1. MnIr2Al4, (0001) film, ~13 Å thick, indexed on the ordered crystal's axes: LDA magnetic moment per atom 0.44 μB/atom
2. Zn2Al3MnS8 in R-3m: OFR2 magnetic moment per atom 0.29 μB/atom
3. post-perovskite CaIrO3: MS2 magnetic moment per atom 0.20 μB/atom; vs experiment: saturation moment per atom 0.008 μB (polycrystal, 5 K, SQUID magnetometry)
4. Fe4Pt2Pd3 in C2/m: PBEsol magnetic moment per atom 1.50 μB/atom